Computed values

- ordered V3Sn0.5Ge0.5 [P-6m2]: rSCAN DOS near E_F (about ±0.2 eV) 1.090 states/eV per atom
- TiTaNb2Ru4 [Amm2]: DFT (LDA) DOS near E_F (about ±0.2 eV) 0.970 states/eV per atom
- Ca3Hg3As2P [P-6]: DFT-PBE DOS near E_F (about ±0.2 eV) 0.377 states/eV per atom
- InC [Fm-3m]: DFT-PBE DOS near E_F (about ±0.2 eV) 0.515 states/eV per atom, Fermi velocity averaged over the Fermi surface 7.820 10⁵ m/s
- LaI2 (lanthanum diiodide) [I4/mmm]: vdW-DF-cx DOS near E_F (about ±0.2 eV) 0.392 states/eV per atom, Fermi velocity averaged over the Fermi surface 4.460 10⁵ m/s, polarization-averaged intraband plasma energy 2.513 eV, ħω_p,ab 3.009 eV, Drude ħω_p (c-axis component) 0.909 eV, orientation-averaged ρλ product 37.08 10⁻¹⁶ Ω m²
- V4O [Pm-3m], fixed V4N cell: DFT (LDA) DOS near E_F (about ±0.2 eV) 1.369 states/eV per atom
- rock salt titanium nitride: WC DOS near E_F (about ±0.2 eV) 0.404 states/eV per atom, Fermi velocity averaged over the Fermi surface 7.287 10⁵ m/s, Hill-averaged shear modulus G_H 197.9 GPa, E_Hill 485.0 GPa, C11 627.6 GPa, C12 127.9 GPa; vs experiment: shear modulus = 210 GPa (polycrystal, 298 K), Young's modulus = 350 GPa, C11 = 625 GPa (cubic), C12 = 165 GPa (cubic)
- ZrWS2 [Pmm2], -3% uniaxial strain along [010], other dimensions held: rev-vdW-DF2 DOS near E_F (about ±0.2 eV) 0.486 states/eV per atom, Fermi velocity averaged over the Fermi surface 5.011 10⁵ m/s, uniaxial stress σ (positive in tension) -10.93 GPa
- Co4N (tetracobalt nitride) [Pm-3m], applied [001]–[110] shear of +3.38%: DFT-PBEsol DOS near E_F (about ±0.2 eV) 1.369 states/eV per atom, spin polarization near the Fermi level -80.45 %, max. atomic spin moment m_s 1.926 μ_B; vs experiment: Co4N (Pm-3m): ordered moment = 1.43 μB (film, for Co, 300 K, XMCD)
- NbVP2 [Imm2], -4.5% biaxial strain in the (001) plane: DFT-PBEsol DOS near E_F (about ±0.2 eV) 0.312 states/eV per atom, Fermi velocity averaged over the Fermi surface 2.751 10⁵ m/s
- ordered Zr0.25Ti0.75Si [Pm], biaxially strained by +1% in the (001) plane: rSCAN DOS near E_F (about ±0.2 eV) 0.279 states/eV per atom
- ordered Ta0.5Nb0.5C [R-3m], biaxially strained by -0.5% in the (0001) plane: MS2 DOS near E_F (about ±0.2 eV) 0.316 states/eV per atom, Fermi velocity averaged over the Fermi surface 7.892 10⁵ m/s
- ordered Sn0.5Ge0.5 [I-4m2], biaxially strained by -1% in the (110) plane: DFT-PBE DOS near E_F (about ±0.2 eV) 0.451 states/eV per atom, Fermi velocity averaged over the Fermi surface 12.31 10⁵ m/s, total energy per atom referenced to zero strain 2.022 meV per atom, half-trace of the in-plane stress tensor (compression negative) -1.238 GPa
- HfVAsP [Imm2], fixed TaVAsP cell: DFT-PBE DOS near E_F (about ±0.2 eV) 0.747 states/eV per atom, Fermi velocity averaged over the Fermi surface 2.151 10⁵ m/s, spin polarization near the Fermi level -16.82 %, max. atomic spin moment m_s 0.233 μ_B
- VWS4 [Cm]: optB86b-vdW DOS near E_F (about ±0.2 eV) 0.483 states/eV per atom
- PtPd2NiSi2 [P-4m2], -0.75% biaxial strain in the (100) plane: DFT-PBE DOS near E_F (about ±0.2 eV) 0.478 states/eV per atom